Simulation summary

Sc<sub>2</sub>ZrAlC [P4/mmm] | r2SCAN+SOC | formation energy -0.7 eV/atom
L12 FePd<sub>3</sub> [Pm-3m], at 2.5 GPa | r2SCAN+SOC | density of states within about 0.2 eV of the Fermi level 0.639 states/eV per atom | largest spin moment on one atom 3.491 μB | largest orbital moment on one atom, in size 0.060 μB [measured: FePd3 (Pm-3m) at ambient pressure: ordered moment = 3 μB (for Fe, atomically ordered, neutron diffraction)]
Sc<sub>2</sub>MoO<sub>6</sub> [I-42m] | PBEsol | electron effective mass 2.46 m_e
W<sub>5</sub>Ru<sub>3</sub> [Pm] | MACE-MPA-0 (machine-learned potential) | formation energy 0.2 eV/atom
CuAu-I ordered InGaAs2 [P-4m2], +3% uniaxial strain along [001], other dimensions held | PET-OMat-S+D3(BJ) (machine-learned potential) (remark: without LO-TO splitting) | highest zone-center phonon 232 cm-1
Zn2SiO4 [I-42m] | PBEsol | formation energy -2.1 eV/atom [measured: Zn2SiO4 (willemite, R-3): formation enthalpy = -1636.5 kJ/mol (298 K)]
MgGeTe2 [P63mc] | LDA | calculated band gap 0.9 eV
KHSe [Ama2] | PBEsol (remark: without LO-TO splitting) | highest zone-center phonon 2301 cm-1
Ge<sub>2</sub>BO<sub>3</sub>Br [P321] | PBEsol | volume 16 Å³/atom
TiAg5 [P4/mmm] | PET-OMat-S (machine-learned potential) | bulk modulus 92 GPa
CaF2-type PtAl<sub>2</sub>, -2.4% [001] uniaxial strain | HSE06 | calculated band gap 0.0 eV [measured: unstrained PtAl2 (Fm-3m): band gap = 0 eV (a metal, no gap)]
Ti2Ge [P63/mmc], on the lattice of Ti2Sn | LDA | density of states within about 0.2 eV of the Fermi level 0.650 states/eV per atom | largest spin moment on one atom 0.000 μB
Sn<sub>3</sub>Ge<sub>2</sub>Pb [I-4m2] | SevenNet-0 (machine-learned potential) (remark: without LO-TO splitting) | highest zone-center phonon 183 cm-1
Ca<sub>3</sub>GaO [Pm-3m] | LDA | formation energy -1.6 eV/atom
AlNbO<sub>4</sub> [P2/c], biaxial ε<sub>∥</sub> = +1%, (100) plane | r2SCAN | volume 10 Å³/atom
Sn<sub>3</sub>SiO<sub>8</sub> [Immm] | r2SCAN | formation energy -2.0 eV/atom
CuAgAl<sub>2</sub>Se<sub>2</sub>Te<sub>2</sub> [P1] | r2SCAN+SOC | volume 26 Å³/atom
Mo2SSe2Te [Pm], +1% biaxial strain in the (001) plane | rVV10 | lowest optical phonon at the zone centre (negative if imaginary) 97.17 cm⁻¹
IrNiCu<sub>2</sub> [P4mm] | PBEsol | resistivity at 300 K 15 μΩ cm
La2Ag3Ga [Cm] | PBEsol | density of states within about 0.2 eV of the Fermi level 0.712 states/eV per atom | shear modulus (Hill average) 20.73 GPa | Young's modulus (Hill average) 56.60 GPa | Drude plasma energy (mean over directions) 2.929 eV | resistivity times mean free path, ρλ (mean over directions) 21.88 10⁻¹⁶ Ω m² | Poisson's ratio (Hill average) 0.365
Y<sub>2</sub>Ni<sub>2</sub>Ga [Immm], biaxial ε<sub>∥</sub> = -0.75%, (001) plane | PBEsol | lowest optical phonon at the zone centre (negative if imaginary) 127.6 cm⁻¹
Na<sub>2</sub>PbSe<sub>2</sub> [P-3m1] | r2SCAN | hole mass (harmonic mean over directions) 0.873 m_e
Sc2NbZn [P4/mmm] | r2SCAN (remark: without LO-TO splitting) | highest zone-center phonon 224 cm-1
AuInSb<sub>2</sub> [P4mm] | r2SCAN | density 9.490 g/cm³ | mean distance to the nearest neighbour 3.081 Å | lattice constant a 3.494 Å | lattice constant c 7.961 Å | mean distance from the Sb site to its first shell of neighbours 3.333 Å
Ge<sub>3</sub>Si [P-4m2], at 8 GPa | LAK | hole mass (harmonic mean over directions) 0.162 m_e
KCuCl<sub>2</sub> [I-42d], biaxial ε<sub>∥</sub> = +1.5%, (001) plane | r2SCAN+D4 | energy relative to the unstrained cell 1.976 meV/atom | mean in-plane stress, positive in tension 0.885 GPa
Sn3GeS2Se6 [P3m1], +2.4% uniaxial strain along [1-100], other dimensions held | HSE12 | calculated smallest direct gap 1.263 eV
LaAgZn2 [F-43m] | MACE-MPA-0 (machine-learned potential) | shear modulus (Hill average) 5.20 GPa | Young's modulus (Hill average) 15.16 GPa | elastic constant C11 76.44 GPa | elastic constant C12 51.59 GPa | elastic constant C44 2.63 GPa | Poisson's ratio (Hill average) 0.458
MgZn<sub>3</sub>Se<sub>3</sub>Te [P3m1], biaxially strained by +1% in the (11-20) plane, cell otherwise fixed | HSE06 | calculated smallest direct gap 1.423 eV | energy relative to the unstrained cell 1.964 meV/atom | mean in-plane stress, positive in tension 1.213 GPa
PtIr<sub>2</sub>Cu<sub>3</sub> [P-6m2] | HSE03 | density of states within about 0.2 eV of the Fermi level 0.668 states/eV per atom
orthorhombic Cu<sub>2</sub>GeSe<sub>3</sub> | r2SCAN | lattice constant a 3.986 Å | lattice constant b 11.72 Å | lattice constant c 5.539 Å | density 5.602 g/cm³ | mean distance to the nearest neighbour 2.386 Å [measured: a = 11.86, b = 3.96, c = 5.475 Å (polycrystal, 295 K, powder X-ray diffraction, on the paper's own axes), density = 5.57 g/cm³]
Sn<sub>2</sub>GePb<sub>5</sub> [R3m] | HISS | density of states within about 0.2 eV of the Fermi level 0.159 states/eV per atom